Calculations on the trigonal CdGeO6Te(11-20) surface (P312) (d_slab = 5.1 Å) with mBEEF yield a calculated smallest direct gap of 1.812 eV. Calculations on hexagonal strontium telluride (P6_3/mmc) with HSE06 yield a calculated smallest direct gap of 2.907 eV. As measured, SrTe (Fm-3m) has a smallest direct gap of 3.6 eV (optical spectroscopy).